Calculated properties

crystal & space group & case & experiment & method & remark & result \\
\hline
AgCu3 & P63/mmc & - & - & DFT (r2SCAN) & - & E_f 0.09 eV/atom \\
BaSb3 & P21/c & - & - & DFT (r2SCAN) & - & hole effective mass (harmonic mean over directions) 0.434 mₑ; median of the optical transition energies 2.412 eV \\
Ti6MoFe & I4/mmm & - & - & PET-OMat-S (machine-learned potential) & without LO-TO splitting & highest-frequency Γ mode without LO–TO splitting 283 1/cm \\
CaO8P2Si & C2/c & -1.2% strain applied along the [001] axis & - & DFT (r2SCAN) & - & strain energy per atom 0.920 meV per atom; σ (uniaxial, tension positive) -1.809 GPa \\
RuSi2Zr2 & Immm & - & - & DFT (r2SCAN) & - & D_calc 6.746 g cm⁻³; average nearest-neighbor distance 2.562 Å; unit cell dimension a 3.834 Å; lattice constant b 5.284 Å; unit cell dimension c 8.254 Å; average of the 4 shortest interatomic distances from the Ru site 2.395 Å \\
Ge6Se5Te & C2/m & under 0.5 GPa pressure & - & PET-OMat-S (machine-learned potential) & - & V/N 23.8 Å³ per atom \\
Te2V & P63mc & - & - & rev-vdW-DF2+SOC & - & magnetic moment 0.26 μ_B/atom \\
Co4In3Mg & P4/mmm & - & - & PET-OMat-S (machine-learned potential) & without LO-TO splitting & highest-frequency Γ mode without LO–TO splitting 314 1/cm \\
Li2SrNb2O7 & I4/mmm & - & volume 11.76 Å³/atom (diffraction) & DFT (r2SCAN) & - & V/N 11.7 Å³ per atom \\
BaCaAl4Se4Te4 & C222 & +1.5% uniaxial strain along [010] & - & DFT (r2SCAN) & - & V/N 31.4 Å³ per atom \\
Ag2Al3Cu3Ni2 & Cm & - & - & EAM (force field) & without LO-TO splitting & highest-frequency Γ mode without LO–TO splitting 287 1/cm \\
K2RuO2F4 & C2/m & - & - & MACE-MPA-0 (machine-learned potential) & without LO-TO splitting & highest-frequency Γ mode without LO–TO splitting 899 1/cm \\